Calculated properties

## Ga₅AlPAs₅ [Pm, no. 6]
PET-OMat-S (machine-learned potential) results
softest optical mode frequency at q = 0 (negative if unstable): 53.80 1/cm

## InAlO₃ [I4/mcm, no. 140]
DFT-PBE results
calculated band gap E_g: 0.8 eV

## zinc-blende InSb [F-43m], +0.8% uniaxial strain along [111]
DFT-PBEsol results
volume: 35 Å³/atom
expt.: unstrained InSb (F-43m): volume = 34.12 Å³/atom (diffraction)

## IrPt₇ [Cmmm, no. 65]
PET-OMat-S (machine-learned potential) results
volume: 15 Å³/atom

## cubic perovskite strontium titanate, -3% axial strain along [001] at fixed cross-section
DFT-PBEsol results
strain energy: 13.34 meV per atom
uniaxial stress (tension positive): -12.28 GPa

## rubidium trisulfide [Cmc2₁, no. 36], lattice fixed to that of Cs₂S₃
DFT-HSE06 results
calculated band gap E_g: 2.4 eV

## ordered W₀.₂₅Mo₀.₇₅Se₂ [Pmm2, no. 25]
HSE06@PBE results
calculated smallest valence-to-conduction band gap at the same k-point: 1.585 eV

## ordered BaZr₀.₅Ti₀.₅O₃ [P4/mmm, no. 123], +1.6% [001] uniaxial strain
DFT-PBE results
volume: 14 Å³/atom

## NbMoAl₁₀ [R3̄, no. 148], -3% [0001] uniaxial strain
DFT-r2SCAN results
calculated band gap E_g: 0.0 eV

## B2 InRh
AM05 results
remark: without LO-TO splitting
ω_max(Γ): 181 1/cm

## ZnSnN2 [R3m], +2.25% biaxial strain in the (11-20) plane
DFT-r2SCAN results
calculated band gap E_g: 0.0 eV

## Y₂Al₂BN₅ [R3m, no. 160]
DFT-PBE results
hole conductivity effective mass (directional harmonic mean): 5.046 m0

## BiSbS₃ [C2, no. 5], +2.4% equibiaxial strain in (100)
DFT-PBE results
calculated band gap E_g: 1.2 eV

## ordered Ga₀.₅Al₂.₅N₂As [P3m1, no. 156]
DFT-r2SCAN results
N(E) within ~0.4 eV of E_F: 0.092 states/eV per atom

## Ta₃MoO₆ [R3, no. 146]
PET-OMat-S (machine-learned potential) results
polycrystalline shear modulus in the Voigt-Reuss-Hill approximation: 34.58 GPa
Young's modulus E in the Hill approximation: 98.60 GPa
elastic constant C11: 231.1 GPa
elastic constant C12: 218.8 GPa
elastic constant C13: 193.3 GPa
elastic constant C33: 331.1 GPa

## MgNb₃ [Pm3̄n, no. 223]
PET-OMAD-S (machine-learned potential) results
B_0: 128 GPa

## Al₃As₂Sb [P3m1, no. 156], -3% equibiaxial strain in (112̄0)
PBE0@PBE results
calculated band gap E_g: 1.6 eV

## ordered Sn₁.₅Ge₁.₅N₄ [Pm, no. 6]
PET-MAD-S 1.6 (machine-learned potential) results
polycrystalline shear modulus in the Voigt-Reuss-Hill approximation: 45.19 GPa
Young's modulus E in the Hill approximation: 119.2 GPa

## SbInSe₂Te [R3m, no. 160]
PET-OMAD-S+D3(BJ) (machine-learned potential) results
softest optical mode frequency at q = 0 (negative if unstable): 53.74 1/cm

## ordered Al₀.₅Ga₀.₅Sb [P4̄m2, no. 115]
PBE+D3(BJ) results
calculated band gap E_g: 0.5 eV

## PbCaSb₄O₁₂ [P3̄1m, no. 162]
DFT-PBE results
volume: 15 Å³/atom

## YVO3 [Pm-3m]
DFT-PBEsol results
elastic constant C44: 46.70 GPa

## tetragonal rutile tin dioxide, ε_biax = +1.6% in the (001) plane, all other strains zero
DFT-r2SCAN results
calculated smallest valence-to-conduction band gap at the same k-point: 1.466 eV
expt.: unstrained SnO2 (rutile, P42/mnm): band gap = 3.5 eV

## Sn₃SSe₅, free-standing 2D crystal, +2% in-plane biaxial strain
DFT-r2SCAN results
remark: doubtful
ionization potential: 6.5 eV

## selenium diiodide [P4₂/mnm, no. 136]
rSCAN results
calculated smallest valence-to-conduction band gap at the same k-point: 1.143 eV

## body-centered cubic arsenic
MS2 results
volume: 18 Å³/atom
expt.: As (R-3m): volume = 21.52 Å³/atom (299 K, diffraction)

## ordered W₀.₅Mo₀.₅O₃ [P2₁/m, no. 11], +2% equibiaxial strain in (001)
rev-vdW-DF2 results
calculated band gap E_g: 1.5 eV

## SbAsTa2O8 [P1]
DFT-PBEsol results
conduction-band effective mass: 1.53 m0

## ordered Ba₀.₅Ca₀.₅FCl [P4mm, no. 99], +1.6% [001] uniaxial strain
DFT (LDA) results
static dielectric constant κ: 11

## ordered Ge₀.₃₇₅Si₀.₆₂₅ [Cm, no. 8], -0.75% [100] uniaxial strain
Tersoff (force field) results
strain energy: 0.590 meV per atom
uniaxial stress (tension positive): -1.203 GPa

## ordered Ba₀.₅Sr₀.₅ZrO₃ [Fm3̄m, no. 225]
DFT-PBEsol results
remark: without LO-TO splitting
ω_max(Γ): 820 1/cm

## LiMn₂O₃ [C2/c, no. 15]
DFT-HSE06 results
remark: not the ground state
maximum local spin moment: 4.079 μ_B